How well do first-principles methods describe Sr6Co5O15 (R32)?

### Volume
| source | value | notes |
|---|---|---|
| r2SCAN | 12.33 Å³/atom | calculated |
| lab | 12.74 Å³/atom | diffraction |